Simulation summary

MnIn2 (P4/mmm) by PBEsol+DMFT -> calculated E_gap 0.00 eV
Mg3HgS4 (P-43m) by DFT-PBEsol -> K0 58 GPa
C54-TiSi2, uniaxial strain ∥ [100]: -2.4% by DFT-r2SCAN -> lowest q = 0 optical phonon frequency ν_opt (minus sign if imaginary) 196.3 1/cm
PtSi (P4/nmm) by MS2 -> density of states N(E) averaged over approximately EF ± 0.2 eV 0.123 states/eV per atom
In3Al2P2Sb3 (R3m), ε_biax = +1.5% in the (0001) plane by DFT-r2SCAN -> lowest q = 0 optical phonon frequency ν_opt (minus sign if imaginary) 31.77 1/cm
Al3Ni2 (Immm), -2% biaxial strain in the (100) plane by DFT-r2SCAN -> mean atomic volume 12.7 Å^3/atom
B33 HfNi by PET-OMAD-S (machine-learned potential) (remark: without LO-TO splitting) -> highest Γ-point phonon frequency 219 1/cm
Pb3Sn2S4Se (R3m), ε_biax = +1.6% in the (0001) plane by DFT-r2SCAN -> lowest q = 0 optical phonon frequency ν_opt (minus sign if imaginary) -66.65 1/cm
BaCd2O3 (P-3m1) by DFT (LDA) -> shear modulus (VRH average) 45.00 GPa, Young's modulus (Voigt–Reuss–Hill average) 121.1 GPa, elastic stiffness constant C11 188.0 GPa, elastic stiffness constant C12 111.2 GPa, elastic stiffness constant C13 99.52 GPa
CdHg2S3 (P3m1) by DFT-r2SCAN -> lowest q = 0 optical phonon frequency ν_opt (minus sign if imaginary) 20.98 1/cm
CsRbKBi (F-43m) by DFT-r2SCAN (remark: doubtful) -> hole effective mass (harmonic mean over directions) 0.818 m_e
ScAuO2 (R-3m), ε_biax = +3% in the (0001) plane by DFT-HSE06 -> calculated E_gap 3.12 eV
MgCdAs4 (F222) by B1WC -> calculated E_gap 1.61 eV
GePbSi2C3Sn (Cm) by r2SCAN+SOC -> density of states N(E) averaged over approximately EF ± 0.2 eV 0.059 states/eV per atom
KO (P63/mmc) by DFT (LDA) -> calculated E_gap 2.38 eV
SrAg2Te2 (P-3m1) by AM05 -> hole effective mass (harmonic mean over directions) 0.201 m_e
Na3Ag3Sb2 (R-3m), +2% uniaxial strain along [0001] by DFT-HSE06 -> lowest q = 0 optical phonon frequency ν_opt (minus sign if imaginary) 39.51 1/cm
Ca3SnSe4 (Pm-3m) by PBE0-1/3 (remark: doubtful: it includes the strain energy of another functional's geometry) -> E_mix (ref. SnSe and CaSe, both Fm-3m) 53.40 meV per atom
CsRbBr2F2 (I4mm), at a pressure of 2 GPa by DFT-PBEsol -> mean atomic volume 26.0 Å^3/atom
Ga2S3 (Imm2), ε_biax = +1% in the (001) plane by DFT-r2SCAN -> mean atomic volume 22.1 Å^3/atom; vs measured: unstrained Ga2S3 (Cc): volume 21.34 Å³/atom (294 K, diffraction)
CaTl2SiSe4 (I-42m) by PET-OMat-S (machine-learned potential) -> mean atomic volume 29.2 Å^3/atom
K2Ga2GeO6 (C2/m), at a pressure of 9 GPa by DD-r2SCANH -> calculated minimum direct band gap 7.666 eV
Mg2SeTe (P4/mmm), applied [100]–[001] shear of +3.38% by DD-PBE0 -> calculated minimum direct band gap 1.492 eV
BaCdBiH (P3m1) by DFT-r2SCAN -> CBM effective mass 0.07 m_e